Calculated properties

Calculations on zinc oxide (#166) with r2SCAN+rVV10 yield an electron effective mass of 0.21 m_e. As measured, ZnO (phase not stated) has an electron mass of 0.24 m_e (single crystal, bare mass, above LO phonon frequency, Faraday effect).
With rev-vdW-DF2, we obtain for silica (#9) (-3.6% [010] uniaxial strain) an energy relative to the unstrained cell of 3.929 meV/atom and a uniaxial stress, positive in tension of -2.543 GPa.
With PW91, we obtain for InLiO (#111) a density of states within about 0.4 eV of the Fermi level of 0.303 states/eV per atom.
With vdW-DF-cx, we obtain for CaZnTe2 (#166) an electron effective mass of 0.24 m_e.
With GGA-PBEsol, we obtain for B2Te5 (I4/m) a bulk modulus of 28 GPa.
Calculations on a sheet of PtSSe (+3% biaxial strain in its plane) with DFT-LDA yield a computed band gap of 1.2 eV.
Calculations on Ni2GeSi (Pmc21) (+3% uniaxial strain along [001], other dimensions held) with MACE-MPA-0 (machine-learned potential) yield an energy relative to the unstrained cell of 8.230 meV/atom and a uniaxial stress, positive in tension of 6.520 GPa.
With GGA-PBEsol, we obtain for SnGe4SeTe4 (Cm) (+2% biaxial strain in the (010) plane, other dimensions held) an energy relative to the unstrained cell of 6.124 meV/atom and a mean in-plane stress, positive in tension of 1.850 GPa.
Calculations on In3Al3PSb5 (#6) with GGA-PBEsol yield a mean distance from the P site to its 4 nearest neighbours of 2.510 Å.
Calculations on Sn3Ge4Si3 (#8) (+1% (11-20) biaxial strain) with GFN1-xTB (tight binding) yield a volume of 26 Å³/atom.
With GW (G0W0 from PBE), we obtain for ZnSiCS (#156) (at the lattice parameters of CdSiCS) a computed smallest direct gap of 1.494 eV.
Calculations on Zr4CdAlC2 (P-6m2) with PET-OMAD-S (machine-learned potential) (remark: without LO-TO splitting) yield a highest zone-center phonon of 576 cm-1.
With GGA-PBEsol, we obtain for Rb4TiPtBr12 (#164) ((0001) biaxial strain, ε_∥ = +1.6%, ε_⊥ = 0) (remark: doubtful) a hole mass (harmonic mean over directions) of 1.369 m_e.
Calculations on Ag6InSn (#123) (+1% (001) biaxial strain) with DFT-LDA yield a lattice constant a of 5.845 Å, a lattice constant c of 4.078 Å, a density of 10.50 g/cm³, a mean distance to the nearest neighbour of 2.897 Å, a shortest distance from Sn to its first shell of neighbours of 2.916 Å and a longest distance from Sn to its first shell of neighbours of 2.922 Å.
Calculations on Ta3WMo3 (#160) ((0001) biaxial strain, ε_∥ = -2.25%, ε_⊥ = 0) with GGA-PBEsol (remark: doubtful: the k-mesh, or the interpolation on it, may be too coarse) yield a density of states within about 0.2 eV of the Fermi level of 0.450 states/eV per atom.
With GGA-PBE, we obtain for CoNiCuAl (#99) a computed band gap of 0.0 eV.
Calculations on rock-salt zirconium nitride (+3% (001) biaxial strain) with RPBE yield a volume of 13 Å³/atom. As measured, unstrained ZrN (Fm-3m) has a volume of 11.99 Å³/atom (diffraction).
Calculations on V2Mo2SSe7 (P3m1) (on the lattice of Nb2Mo2SSe7) with r2SCAN+rVV10 yield a density of states within about 0.4 eV of the Fermi level of 0.168 states/eV per atom, a spin polarisation near the Fermi level of 16.35 % and a largest spin moment on one atom of 1.173 μB.
With WC, we obtain for TaNbP4 (#8) a volume of 16 Å³/atom.
Calculations on InSc2GaN4 (#119) (sheared by +1.5% between the [100] and [001] axes) with DFT-LDA yield a computed smallest direct gap of 1.574 eV.
Calculations on Ti3Al (P63/mmc) (+0.5% uniaxial strain along [0001]) with WC yield a volume of 16 Å³/atom. Experimentally, unstrained Ti3Al (P63/mmc) has a volume of 16.72 Å³/atom (300 K, diffraction).
With GLLB-SC, we obtain for Cs2S3 (Cmc21) an electron effective mass of 0.78 m_e.
With r2SCAN+rVV10, we obtain for VWN2 (#44) (+2.4% [001] uniaxial strain) a density of states within about 0.2 eV of the Fermi level of 0.532 states/eV per atom and a mean Fermi velocity of 3.768 10⁵ m/s.
Calculations on Cs4InNbBr12 (#166) (+0.8% [11-20] uniaxial strain) with GGA-PBE (remark: doubtful) yield a hole mass (harmonic mean over directions) of 2.240 m_e.
With GGA-PBEsol, we obtain for Zr3CN (R-3) a lattice constant a of 5.652 Å, a lattice constant c of 15.80 Å, a density of 6.834 g/cm³, a mean distance to the nearest neighbour of 2.267 Å, a shortest distance from C to its first shell of neighbours of 2.275 Å and a longest distance from C to its first shell of neighbours of 2.317 Å.
With SevenNet-l3i5+D3(BJ) (machine-learned potential), we obtain for In2SeS (#187) an elastic constant C44 of 7.57 GPa.
With GGA-PBE, we obtain for CaAl2ZrO6 (#155) (at the lattice parameters of CaAl2TiO6) a computed band gap of 3.7 eV.
Calculations on HfTa2Nb2N5 (I4/mmm) (I4mm order with 0% unlike pairs) with DFT-LDA (remark: doubtful: it includes the strain energy of another functional's geometry) yield an energy relative to the I4mm order with 40% unlike pairs of 14.27 meV/atom.
With PET-OMat-S (machine-learned potential), we obtain for Pt6GeSi2 (#174) a volume of 15 Å³/atom.
Calculations on rhombohedral BaTiO3 (R3m) with MACE-MPA-0 (machine-learned potential) yield a bulk modulus of 103 GPa. In the lab, it shows a bulk modulus of 124 GPa (rhombohedral perovskite, 175 K, high-pressure neutron powder diffraction).
With r²SCAN, we obtain for a 2D sheet of palladium ditelluride (in-plane ε_xx = ε_yy = -2%) a mean distance to the nearest neighbour of 2.591 Å, a height between the outermost atoms of 1.825 Å, a shortest distance from Te to its first shell of neighbours of 2.591 Å and a longest distance from Te to its first shell of neighbours of 2.768 Å.
Calculations on Ag (Im-3m) with GGA-PBE yield a volume of 18 Å³/atom. Experimentally, Ag (Fm-3m) has a volume of 16.87 Å³/atom (diffraction).